Computed values

ordered GaAs0.8Sb0.2 [No. 44], (100) face, 4.1 Å thick layer by GGA-PBEsol -> electron affinity χ 3.80 eV
CoNi2Si6 [No. 164] by GGA-PBE -> length of lattice vector a 3.803 Å, unit-cell edge length c 9.414 Å, density 4.857 g/cc, average distance from each atom to its closest neighbor 2.314 Å, shortest interatomic distance 2.289 Å
CuH [No. 186], (10-10) face, 7.3 Å thick layer by PBE+D3 -> theoretical band gap E_g 0.41 eV
rutile (TiO2), (100) face, 9.2 Å thick layer by GGA-PBE -> IP 7.66 eV; vs expt.: TiO2 (P42/mnm): ionisation energy 8.2 eV ((110) face)
TiNbC2 [P4/mmm], (110) surface, 6.6 Å film by WC (remark: doubtful: it includes the strain energy of another functional's geometry) -> specific surface energy 1.66 J/m^2
AgPS3 [No. 12] by GGA-PBEsol -> V/N 20.8 Å³/atom; vs expt.: volume 21.13 Å³/atom (diffraction)
WTaSi4 [No. 65] by GGA-PBEsol (remark: doubtful: it includes the strain energy of another functional's geometry) -> formation energy -0.47 eV atom⁻¹
Ga4Al4As3Sb5 [No. 1], P_Sb center (site 5 of 5), substitution level 1/10 by GGA-PBE -> length of lattice vector a 4.230 Å, length of lattice vector b 7.325 Å, unit-cell edge length c 14.54 Å, mean distance between the dopant and its 4 nearest neighbours 2.457 Å, change in average atomic volume -2.413 %
rock-salt HfN [No. 225] by SevenNet-0 (machine-learned potential) -> G_VRH 93.22 GPa, E_VRH 251.8 GPa, c11 490.0 GPa, c12 175.7 GPa, c44 64.78 GPa, Poisson's ratio from the Hill-averaged bulk and shear moduli 0.350; vs expt.: shear modulus 202 GPa (cubic), Young's modulus 420 GPa (ceramic, 298 K, stoichiometric, porosity unknown), C11 679 GPa (rock salt), C12 119 GPa (rock salt), C44 150 GPa (rock salt), Poisson's ratio 0.25 (cubic)
ordered In0.5Ga0.5S [No. 156], two-dimensional crystal, 3-layer slab by PBE+D3(BJ) -> energy of cleavage 0.30 J/m^2
GeSb2S4 [No. 160], neutral Ge_Sb center (site 1 of 2), relative to the pure elements, supercell of 28 atoms by SevenNet-l3i5 (machine-learned potential) (remark: doubtful: it includes the strain energy of another functional's geometry) -> E_form -0.13 eV
Fe4Ni [No. 87] by EAM (force field) -> bulk modulus B 162 GPa; vs expt.: Fe0.8Ni0.2 (alloy, ε (hcp), P63/mmc): bulk modulus 171.8 GPa (high-pressure phase, extrapolated to zero pressure, diamond-anvil XRD)